DFT results

compound & space group & system & method & remark & result & experimental value \\
\hline
shcherbinaite (V₂O₅) & - & - & MACE-MPA-0 (machine-learned potential) & doubtful: it relaxed to a cell whose proportions differ from the given one's by over 8% & cell volume per atom 14 Å^3/atom & volume 12.65 Å³/atom (diffraction) \\
Sc₂SbAsO₆ & R3m & -1.6% (101̄0) biaxial strain & DFT-PBEsol & without LO-TO splitting & highest optical phonon frequency at Γ 754 1/cm & - \\
Ba₂CaSe₃ & P3̄m1 & - & DFT (LDA) & - & cell volume per atom 31 Å^3/atom & - \\
Hf3TiAl2C2 & P3m1 & - & DFT-r2SCAN & - & theoretical band gap 0.0 eV & - \\